Calculated properties

Q: What does DFT (r2SCAN) give for Mo3Fe3SnGe (Pm) (remark: doubtful: it includes the strain energy of another functional's geometry)?
A: The ΔH_f is 0.15 eV atom⁻¹.

Task: estimate the DFT (LDA) result for LiRhGa2 (Fm-3m).
Answer: ΔH_f -0.59 eV atom⁻¹

Task: estimate the DFT (PBE) result for Zr6CO (P312) (remark: doubtful: it includes the strain energy of another functional's geometry).
Answer: ΔH_f -0.93 eV atom⁻¹

Q: What does DFT (r2SCAN) give for WMoSe2Te2 (P3m1, #156) (remark: doubtful: it includes the strain energy of another functional's geometry)?
A: The ΔH_f is -0.38 eV atom⁻¹.

Task: estimate the DFT (PBE) result for RhCo (Pm-3m).
Answer: ΔH_f 0.16 eV atom⁻¹

Q: What does DFT (PBEsol) give for the indium gallium antimonide In2GaSb3 (Imm2, #44)?
A: The ΔH_f is -0.08 eV atom⁻¹.

Task: estimate the DFT (r2SCAN) result for CrMn2Se3 (C2/m) (remark: doubtful: it includes the strain energy of another functional's geometry).
Answer: ΔH_f -0.75 eV atom⁻¹

When Cu2ZnSnS4 (I-4) is measured, the formation enthalpy is -468 kJ/mol (at 298 K, by reaction calorimetry from simple sulphides).
Task: estimate the DFT (LDA) result for the copper zinc tin sulfide Cu2ZnSnS4 (P4mm, #99) (remark: doubtful: it includes the strain energy of another functional's geometry).
Answer: ΔH_f -0.17 eV atom⁻¹

Task: estimate the PBE+D3(BJ) result for the silver titanium selenide AgTi3Se6 (P-3m1, #164).
Answer: ΔH_f -0.96 eV atom⁻¹

Task: estimate the PBE+SOC result for the potassium gallium fluoride KGaF4 (I-4m2, #119) (remark: doubtful: it includes the strain energy of another functional's geometry).
Answer: ΔH_f -2.75 eV atom⁻¹

Q: What does MACE-MPA-0 (machine-learned potential) give for Hf2Ta3Nb2C7 (I4mm)?
A: The ΔH_f is -0.75 eV atom⁻¹.

Task: estimate the SevenNet-l3i5 (machine-learned potential) result for the indium aluminum arsenide In2Al5As7 (I-4m2, #119).
Answer: ΔH_f -0.41 eV atom⁻¹

Q: What does RPBE give for Ti3PtSi4 (Pm)?
A: The ΔH_f is -0.57 eV atom⁻¹.

As measured, Ge2Bi2Te5 (P-3m1) has a formation enthalpy of -210 kJ/mol (powder, 298 K, EMF of concentration cells).
Task: estimate the DFT (PBE) result for Ge2Bi2Te5 (Cm, #8).
Answer: ΔH_f -0.11 eV atom⁻¹

Q: What does TPSS give for Sn3S2Se4 (P-3m1, #164) (ordering with P-3m1 symmetry, 33% of pairs unlike) (remark: doubtful: it includes the strain energy of another functional's geometry)?
A: The ΔH_f is -0.41 eV atom⁻¹.

Task: estimate the DFT (PBE) result for the lithium aluminum tin phosphide LiAlSn2P4 (I-4, #82).
Answer: ΔH_f -0.30 eV atom⁻¹

Q: What does r2SCAN+D3(BJ) give for GaB3N2As2 (Cm, #8) (remark: doubtful: it includes the strain energy of another functional's geometry)?
A: The ΔH_f is -0.24 eV atom⁻¹.

Q: What does r2SCAN+rVV10 give for HfPtS2Se2 (C2/m, #12) (remark: doubtful: it includes the strain energy of another functional's geometry)?
A: The ΔH_f is -1.03 eV atom⁻¹.

Task: estimate the DFT (LDA) result for Cs2AgSbI6 (P4/mmm, #123) (remark: doubtful: it includes the strain energy of another functional's geometry).
Answer: ΔH_f -1.05 eV atom⁻¹

Task: estimate the PET-OMat-S (machine-learned potential) result for ordered Ge0.5Si0.5C (P3m1, #156).
Answer: ΔH_f 0.07 eV atom⁻¹

Task: estimate the DFT (PBEsol) result for ZnGeS2 (R-3m).
Answer: ΔH_f -0.40 eV atom⁻¹

Q: What does LAK give for the mercury zinc tin phosphide HgZn2Sn3P6 (P-4m2, #115) (remark: doubtful: it includes the strain energy of another functional's geometry)?
A: The ΔH_f is -0.16 eV atom⁻¹.

Q: What does DFT (PBEsol) give for intermetallic Cu2AgSn (Fm-3m, #225)?
A: The ΔH_f is 0.03 eV atom⁻¹.

Q: What does r2SCAN+rVV10 give for AgHgAsS3 (Cc) (remark: doubtful: it includes the strain energy of another functional's geometry)?
A: The ΔH_f is -0.22 eV atom⁻¹.